[Stillinger-Weber (force field)] Zn2Cd4SeS5 (space group No. 156): bulk modulus = 72 GPa
[PBEsol] KMgAs (space group P4/nmm): bulk modulus = 29 GPa
[MACE-MPA-0+D3(BJ) (machine-learned potential)] Sn3TiS3Se5 (space group No. 156): bulk modulus = 31 GPa
[PBE] rock-salt lanthanum antimonide (space group No. 225): bulk modulus = 53 GPa [measured: bulk modulus 71.5 GPa (powder, high-pressure X-ray diffraction)]
[PET-OMat-S (machine-learned potential)] Cd2Mg2STe3 (space group No. 25): bulk modulus = 37 GPa
[GFN1-xTB (tight binding)] diamond-cubic tin: bulk modulus = 59 GPa [measured: bulk modulus 42.5 GPa (semiconducting form)]
[MACE-MPA-0 (machine-learned potential)] TaSn2LaO6 (space group No. 12): bulk modulus = 86 GPa
[PET-MAD-S 1.6 (machine-learned potential)] B20 NiSi (space group P213): bulk modulus = 164 GPa [measured: bulk modulus 161 GPa (powder, diamond anvil cell XRD at room temperature)]
[PBE] fluorite-type chromium dihydride (remark: not the ground state): bulk modulus = 158 GPa
[LDA] GeBiSbTe4 (space group No. 160): bulk modulus = 42 GPa
[rigid-ion Morse (force field)] Sn2CaBaO6 (space group No. 123): bulk modulus = 156 GPa
[MACE-MPA-0 (machine-learned potential)] Fe2NaS4 (space group No. 10): bulk modulus = 41 GPa
[MACE-MPA-0 (machine-learned potential)] SnSi7C8 (space group No. 156): bulk modulus = 204 GPa
[MACE-MPA-0 (machine-learned potential)] alpha-cristobalite SiO2 (space group P41212): bulk modulus = 17 GPa [measured: bulk modulus 16.4 GPa (single crystal, Brillouin scattering)]
[r²SCAN] AlInN2 (space group No. 156): bulk modulus = 169 GPa
[PBEsol] MoW2N3 (space group No. 187): bulk modulus = 385 GPa